DFT results

K3CuMo2O8 in P2_1/c
functional: r2SCAN
calculated band gap Eg: 2.11 eV

potassium tetrahydrogallate in I4_1/amd
functional: HSE06
calculated band gap Eg: 5.31 eV

NiHf2S4 in Cm
functional: HSE06
calculated band gap Eg: 0.83 eV

Cs2BiReO6 in R3m
functional: HSE06
calculated band gap Eg: 3.20 eV

AgCdScI6 in P312
functional: HSE06
calculated band gap Eg: 1.87 eV

HgBeF2 in Fd-3m
functional: HSE06+D3
calculated band gap Eg: 0.99 eV

bismuth orthophosphate in P3_221
functional: G0W0 with spin-orbit coupling
calculated band gap Eg: 5.88 eV
lab value: BiPO4 (phase not stated): band gap 4.2 eV (approximate value)

PbBi2S4 in R-3m
functional: HSE06
calculated band gap Eg: 1.52 eV

RbNa2Ag3As2 in R-3m
functional: HSE06
calculated band gap Eg: 1.03 eV

RbCdZrF7 in Cmcm
functional: HSE06
calculated band gap Eg: 7.55 eV

Y2CCl3 in C2/m
functional: HSE06
calculated band gap Eg: 0.74 eV

Na3MoO3N in Cm
functional: r²SCAN+rVV10
calculated band gap Eg: 3.99 eV

RbC2H in P4/nmm
functional: r²SCAN+rVV10
calculated band gap Eg: 5.05 eV

NaSi2BO6 in P4_32_12
functional: r2SCAN
calculated band gap Eg: 5.57 eV

YTeCl in Pmmn
functional: HSE06+D3
calculated band gap Eg: 1.82 eV

Hg2Ge2O5 in C2
functional: HSE06
calculated band gap Eg: 3.69 eV

LiCaF3 in Pm-3m
functional: HSE06
calculated band gap Eg: 8.99 eV

celestite (strontium sulphate)
functional: r2SCAN
calculated band gap Eg: 6.98 eV

NaOsO3 in Cmcm
functional: r2SCAN
calculated band gap Eg: 0.29 eV
lab value: NaOsO3 (Pnma): band gap 0.1 eV (extrapolated to 0 K, by optical conductivity)

Bi2TeI in R-3m
functional: HSE06
calculated band gap Eg: 0.00 eV

RbCaHF2 in P4/mmm
functional: HSE06
calculated band gap Eg: 5.74 eV

SnSbSF3 in Pm
functional: HSE06
calculated band gap Eg: 3.05 eV

Rb2CeBr6 in Fm-3m
functional: HSE06
calculated band gap Eg: 2.58 eV

TlCa2SbTe4 in Cmmm
functional: HSE06
calculated band gap Eg: 0.70 eV